[revTPSS] BaMn2Sb2 (I4/mmm, No. 139) (remark: in its own antiferromagnetic order): magnetization M = 0.00 μB per atom
[BEEF-vdW] NdVO4 (I41/amd): formation enthalpy = -3.04 eV atom⁻¹
[HSE06] danburite (CaSi2B2O8): unit-cell parameter a = 8.076 Å, unit-cell parameter b = 7.736 Å, cell parameter along the c axis = 8.779 Å [experimental value: a = 8.038, b = 7.73, c = 8.752 Å (diffraction, on the paper's own axes)]
[HSE06] cubic ZnSe: frequency of the highest optical mode at Γ with LO–TO splitting = 250 cm^-1, zone-centre longitudinal optic mode frequency = 250 cm^-1 [experimental value: zone-centre LO phonon = 250 cm⁻¹ (300 K, Raman)]
[PBE] Pt2Al3 (P-3m1, No. 164): cell volume per atom = 16.3 Å³ per atom
[AM05] Pb5Ge3O11 (P3, No. 143): C33 = 68.1 GPa, C44 = 17.3 GPa, C66 = 19.0 GPa [experimental value: C33 = 94.2 GPa (298 K, ultrasonic), C44 = 22.3 GPa (298 K, ultrasonic), C66 = 21.1 GPa (298 K, ultrasonic)]
[r2SCAN0] LiEuPSe4 (Ama2, No. 40): cell volume per atom = 26.3 Å³ per atom
[revPBE] linnaeite (Co3S4): cell volume per atom = 14.8 Å³ per atom [experimental value: volume = 14.91 Å³/atom (diffraction)]
[r2SCAN+D3] witherite (BaCO3) (Pnma): formation enthalpy = -2.48 eV atom⁻¹ [experimental value: formation enthalpy = -1216.3 kJ/mol (witherite, 298 K)]
[BEEF-vdW] Ni3P (I-4, No. 82): formation enthalpy = -0.41 eV atom⁻¹ [experimental value: formation enthalpy = -47.83 kcal/mol (298 K)]
[PBE0] Tl3AsSe3 (R3m): C33 = 19.0 GPa, C44 = 4.6 GPa, C66 = 4.5 GPa [experimental value: C33 = 37.2 GPa (acoustic velocity), C44 = 8.15 GPa (acoustic velocity)]
[rVV10] calcite-type GaBO3: formation enthalpy = -2.25 eV atom⁻¹